Simulation summary

Q: What does vdW-DF give for ZrMoSe4 (zirconium molybdenum selenide) [P2/m, No. 10] (remark: doubtful: it includes the strain energy of another functional's geometry)?
A: The formation energy is -0.80 eV/atom.

Q: What does r2SCAN+rVV10 give for LuGeNO2 [Imma]?
A: The volume is 10.5 A^3/atom.

Q: What does HSE06 give for In3GaAl3As7 (indium gallium aluminum arsenide) [R3m, No. 160]?
A: The formation energy is -0.47 eV/atom.

Q: What does HSE06+D3(BJ) give for alpha-SnO [P4/nmm] (+1.2% uniaxial strain along [110]) (remark: doubtful: the gap is so narrow that the bands may be crossed or inverted)?
A: The calculated energy band gap is 0.13 eV.
Experimentally, unstrained SnO (P4/nmm) has a band gap of 0.7 eV (indirect, approximate).

Task: estimate the MGGAC result for SrCaAl2O5 (strontium calcium aluminum oxide) [Cm, No. 8].
Answer: lowest photon energy hν with α ≥ 10 μm⁻¹ 5.927 eV, reflectivity at 589 nm 7.749 %, refractive index at 589 nm 1.772, imaginary part of the refractive index at 589 nm 0.000, refractive index at 193 nm 2.005 and imaginary part of the refractive index at 193 nm 0.196

Q: What does GLLB-SC give for KTlO (potassium thallium oxide) [C2/m, No. 12] (+0.8% axial strain in the [100] direction)?
A: The CBM effective mass is 0.50 m₀.

Task: estimate the MACE-MPA-0 (machine-learned potential) result for rock-salt strontium oxide [Fm-3m, No. 225].
Answer: GH 56.56 GPa, aggregate Young's modulus Y (VRH) 139.2 GPa, elastic stiffness constant C11 167.4 GPa, elastic stiffness constant C12 45.58 GPa, elastic stiffness constant C44 53.83 GPa and Poisson's ratio (Hill) 0.231
Experimentally, it has a shear modulus of 58.1 GPa (298 K), a Young's modulus of 142.3 GPa (300 K, Hill average of single-crystal elastic constants), a C11 of 160.1 GPa (cubic, single crystal, 300 K), a C12 of 45 GPa (NaCl type, single crystal, 298 K), a C44 of 56 GPa and a Poisson's ratio of 0.21.

Task: estimate the PBEsol result for Co2In2Cu [R3m] (on the lattice of Co2Ag2Cu).
Answer: near-Fermi-level density of states (DOS, window half-width ≈ 0.2 eV) 1.051 states/eV per atom, spin polarisation near the Fermi level -59.42 % and maximum site-projected spin moment 1.379 Bohr magnetons

Task: estimate the MGGAC result for Y6AsP4Bi [C2/m].
Answer: near-Fermi-level density of states (DOS, window half-width ≈ 0.4 eV) 0.078 states/eV per atom

Q: What does HSE06 give for CuK2C2O6 [Fdd2, No. 43] (external pressure of 9 GPa)?
A: The volume is 11.9 A^3/atom.
In the lab, CuK2C2O6 (Fdd2) at ambient pressure shows a volume of 14.11 Å³/atom (diffraction).

Task: estimate the vdW-DF3-opt1 result for Ta3WTi2C6 (tantalum tungsten titanium carbide) [P-3m1, No. 164].
Answer: formation energy -0.70 eV/atom

Task: estimate the PBEsol result for Sn2SiGe2 [R3m, No. 160] ((0001) biaxial strain, ε = +1.2%).
Answer: calculated energy band gap 0.00 eV

Q: What does SCAN+rVV10 give for O [P41212] (at 2 GPa)?
A: The volume is 13.7 A^3/atom.

Q: What does SevenNet-l3i5 (machine-learned potential) give for TlIBr6 [R-3m, No. 166]?
A: The formation energy is -0.22 eV/atom.

Task: estimate the MACE-MPA-0 (machine-learned potential) result for the Mn-Ru-Sn compound MnRu4Sn3 [I4/mmm, No. 139].
Answer: GH 81.18 GPa, aggregate Young's modulus Y (VRH) 212.4 GPa, frequency of the highest optical mode at Γ in the computed cell 218.5 1/cm, Poisson's ratio (Hill) 0.308, longitudinal sound velocity vl (polycrystalline) 5.250 km s⁻¹ and vt (polycrystal) 2.765 km s⁻¹

Q: What does GW (G0W0 from PBEsol) give for InYAl2N4 (indium yttrium aluminum nitride) [P3m1, No. 156] ((0001) biaxial strain, ε = -3%)?
A: The calculated energy band gap is 2.19 eV.

Task: estimate the rVV10 result for SnHfSe2Te2 [Cm, No. 8].
Answer: bulk modulus K 30 GPa

Task: estimate the MS2 result for HfAgZn2 [Fm-3m].
Answer: near-Fermi-level density of states (DOS, window half-width ≈ 0.2 eV) 0.454 states/eV per atom and mean magnitude of the group velocity on the Fermi surface 5.373 10⁵ m/s

Task: estimate the r2SCAN result for Na2LiFeH6 [P-3m1] (spins up-up-down).
Answer: calculated energy band gap 0.00 eV

Task: estimate the r2SCAN result for TiWO5 (titanium tungsten oxide) [Amm2, No. 38] ((010) biaxial strain, ε = -3%) (remark: doubtful).
Answer: E_strain 38.86 meV atom⁻¹

Q: What does PBEsol give for Cu2CoAlO4 (copper cobalt aluminum oxide) [P-3m1, No. 164]?
A: The calculated energy band gap is 0.81 eV.

Task: estimate the r2SCAN+D3(BJ) result for zirconium diselenide (ZrSe2) [R-3m, No. 166].
Answer: ρ_calc 5.260 g/cm^3, mean distance to the closest neighbouring atom 2.690 angstrom, unit-cell parameter a 3.789 angstrom, c-axis lattice parameter 18.98 angstrom and mean bond length between the Zr site and its 6 nearest neighbours 2.690 angstrom
In the lab, ZrSe2 (hexagonal, P-3m1) shows a density of 5.48 g/cm³.

Task: estimate the r2SCAN+D3(BJ) result for anorpiment (As2S3) [P-1] (at 2 GPa).
Answer: lowest photon energy hν with α ≥ 10 μm⁻¹ 2.637 eV, reflectivity at 589 nm 28.39 %, refractive index at 589 nm 3.281, imaginary part of the refractive index at 589 nm 0.026, refractive index at 193 nm 1.925 and imaginary part of the refractive index at 193 nm 2.088
Experimentally, As2S3 (amorphous) at ambient pressure has a refractive index of 2.4 (fiber glass).

Q: What does HSE06 give for BeNa2GeO4 [I-4]?
A: The volume is 11.2 A^3/atom.